SrCaGa2H2F8 in I4/mmm, No. 139 by PET-OMat-S (machine-learned potential) -> average volume per atom 14 Å³ per atom
YScSn in I4/mmm by DFT (r2SCAN) -> average volume per atom 27 Å³ per atom
8H-zinc monosulfide, under biaxial strain of -0.5% in the (10-10) plane by SevenNet-l3i5+D3(BJ) (machine-learned potential) -> average volume per atom 19 Å³ per atom; vs experimental value: unstrained ZnS (8-layer polytype, P63mc): volume = 19.71 Å³/atom (diffraction)
Ir3HgN in Pm-3m, No. 221 by DFT-PBE -> average volume per atom 14 Å³ per atom
Mn in Fmmm by CHGNet 0.3.0 (machine-learned potential) -> average volume per atom 11 Å³ per atom; vs experimental value: Mn (I-43m): volume = 12.20 Å³/atom (diffraction)
Zn4STe2Se in Pmm2, No. 25 by DFT (r2SCAN) -> average volume per atom 25 Å³ per atom
Ga2B2AsPSb2 in Pm by DFT-PBE -> average volume per atom 20 Å³ per atom
cubic sodium monosulfide, under biaxial strain of -0.8% in the (001) plane by DFT (r2SCAN) -> average volume per atom 22 Å³ per atom; vs experimental value: unstrained Na2S (Fm-3m): volume = 23.39 Å³/atom (diffraction)